{"formula": "CoAu6Si", "sg": "P4/mmm", "case": "on the lattice of CoPd6Si", "xc": "DFT (PBE)", "net magnetization [μ_B/atom]": 0.00}
{"formula": "Al5PAs4", "sg": "R3m", "case": "on the lattice of Ga5PAs4", "xc": "DFT (LDA)", "direction-averaged hole mass m_h (harmonic mean) [m_0]": 0.259}
{"formula": "NbP", "sg": "#109", "case": "+3% uniaxial strain along [001]", "xc": "PET-MAD-S 1.6 (machine-learned potential)", "volume per atom [Å3/atom]": 16.2}
{"formula": "Ga3AlN4", "sg": "#156", "case": "-2.4% biaxial strain in the (10-10) plane", "xc": "PET-OMat-S (machine-learned potential)", "volume per atom [Å3/atom]": 11.1}
{"formula": "Pd6AlBi", "sg": "#123", "case": "-1.5% uniaxial strain along [001]", "xc": "DFT (r2SCAN)", "computed E_gap [eV]": 0.00}
{"formula": "Ge11Si", "sg": "#156", "xc": "SevenNet-0 (machine-learned potential)", "volume per atom [Å3/atom]": 23.4}
{"formula": "SnO2", "sg": "#186", "case": "+3% biaxial strain in the (0001) plane", "experiment": "unstrained SnO2 (P42/mnm): volume 11.92 Å³/atom (diffraction)", "xc": "PBE+D3", "volume per atom [Å3/atom]": 13.3}
{"formula": "Hf4C3N", "sg": "#221", "xc": "PET-OMAD-S (machine-learned potential)", "E_f [eV per atom]": -1.31}
{"formula": "HfSiC2", "sg": "#156", "xc": "TPSS", "computed E_g^dir [eV]": 1.131}
{"formula": "Sc2PdIn", "sg": "#216", "xc": "DFT (r2SCAN)", "crystal density [g/cc]": 6.669, "average nearest-neighbor distance [Å]": 2.930, "a-axis lattice constant [Å]": 6.767, "mean bond length between the Sc site and its 8 nearest neighbours [Å]": 2.930}
{"formula": "Hf3MoNb2N6", "sg": "#164", "xc": "WC", "volume per atom [Å3/atom]": 10.9}
{"formula": "TiCrC2", "sg": "#123", "xc": "DFT (PBEsol)", "remark": "doubtful", "frequency of the lowest Γ-point optical mode (negative values denote imaginary frequencies) [cm-1]": 243.1}
{"formula": "AlN", "case": "+1% uniaxial strain along [11-20]", "experiment": "unstrained AlN (P63mc): volume 10.43 Å³/atom (diffraction)", "xc": "DFT (PBEsol)", "volume per atom [Å3/atom]": 10.5}
{"formula": "TaNbO5", "sg": "#6", "case": "+1% biaxial strain in the (010) plane", "xc": "CHGNet 0.3.0 (machine-learned potential)", "volume per atom [Å3/atom]": 14.5}
{"formula": "BiBr3", "sg": "#162", "xc": "r2SCAN+rVV10", "computed E_g^dir [eV]": 2.935}
{"formula": "SnSSe", "case": "sheet", "xc": "DFT (PBE)", "average nearest-neighbor distance [Å]": 2.694, "vertical height h between the lowest and highest atoms [Å]": 3.335, "a-axis lattice constant [Å]": 3.700, "mean bond length between the Sn site and its 6 nearest neighbours [Å]": 2.711}